Calculated properties

Calculations on ordered In0.5Al0.5Sb (P-4m2) with PET-OMat-S (machine-learned potential) yield an elastic tensor component C44 of 29.68 GPa, a ν_VRH of 0.278, an empirical Vickers hardness estimate of 3.383 GPa, a polycrystalline longitudinal sound velocity of 3.889 km/s, a polycrystalline shear wave velocity of 2.156 km/s and an elastic Debye temperature θD of 222.5 K.
With SevenNet-0 (machine-learned potential), we obtain for MgZn2S2Se (P3m1) an elastic tensor component C44 of 20.63 GPa.
Calculations on Sc2ZnSnO6 (scandium zinc tin oxide) (P-6m2) with MACE-MPA-0 (machine-learned potential) yield an elastic tensor component C44 of 56.83 GPa.
Calculations on ordered Ge0.875Si0.125 (P3m1) with GFN1-xTB (tight binding) yield an elastic tensor component C44 of 28.21 GPa, a ν_VRH of 0.288, an empirical Vickers hardness estimate of 5.154 GPa, a polycrystalline longitudinal sound velocity of 4.971 km/s, a polycrystalline shear wave velocity of 2.713 km/s and an elastic Debye temperature θD of 312.2 K.
Calculations on Al2PSb (P3m1) with PET-OMAD-S (machine-learned potential) yield an elastic tensor component C44 of 26.57 GPa, a ν_VRH of 0.292, an empirical Vickers hardness estimate of 4.573 GPa, a polycrystalline longitudinal sound velocity of 5.418 km/s, a polycrystalline shear wave velocity of 2.938 km/s and an elastic Debye temperature θD of 336.2 K.
With GGA-PBE, we obtain for fluorite-type PtAl2 (Fm-3m) an elastic tensor component C44 of 44.61 GPa, an isotropically averaged Drude plasma energy of 7.877 eV, a product of resistivity and electron mean free path, averaged over directions of 8.361 10⁻¹⁶ Ω m², a ν_VRH of 0.363, a polycrystalline longitudinal sound velocity of 4.809 km/s and a polycrystalline shear wave velocity of 2.228 km/s.
Calculations on Zn6S3SeTe2 (P3m1) with PET-OMat-S (machine-learned potential) yield an elastic tensor component C44 of 22.71 GPa.
Calculations on TaAs (I41md) with MACE-MPA-0 (machine-learned potential) yield an elastic tensor component C44 of 137.6 GPa.
Calculations on wurtzite ZnTe (P63mc) with PET-OMat-S (machine-learned potential) yield an elastic tensor component C44 of 17.46 GPa, a ν_VRH of 0.281, a polycrystalline longitudinal sound velocity of 3.558 km/s, a polycrystalline shear wave velocity of 1.965 km/s and an elastic Debye temperature θD of 210.8 K. In the lab, ZnTe (F-43m) shows a Poisson's ratio of 0.31, a longitudinal speed of sound of 3.8 km/s (298 K) and a Debye temperature of 223 K.
With SevenNet-0 (machine-learned potential), we obtain for Ti4CrFe2Pt intermetallic (R3m) an elastic tensor component C44 of 39.23 GPa.
With SevenNet-l3i5 (machine-learned potential), we obtain for CuNbO3 (copper niobium oxide) (R-3c) an elastic tensor component C44 of 57.14 GPa, a largest normal-mode wavenumber at the simulation cell's Brillouin-zone center of 734.1 cm^-1, a ν_VRH of 0.384, a polycrystalline longitudinal sound velocity of 6.708 km/s, a polycrystalline shear wave velocity of 2.908 km/s and an elastic Debye temperature θD of 433.9 K.
Calculations on Sn (I4/mmm) with PET-OMAD-S (machine-learned potential) yield an elastic tensor component C44 of 12.69 GPa, a ν_VRH of 0.340, an empirical Vickers hardness estimate of 2.016 GPa, a polycrystalline longitudinal sound velocity of 3.211 km/s, a polycrystalline shear wave velocity of 1.581 km/s and an elastic Debye temperature θD of 158.8 K. Experimentally, Sn (I41/amd) has a Vickers hardness of 0.0696 GPa (polycrystal, load 0.49 N, Vickers microhardness), a longitudinal speed of sound of 3.3 km/s (isotropic) and a transverse speed of sound of 1.67 km/s (298 K). Experimentally, Sn (phase not stated) has a Debye temperature of 200 K (metallic tin). Experimentally, Sn (tetragonal, I41/amd) has a Poisson's ratio of 0.33 (298 K).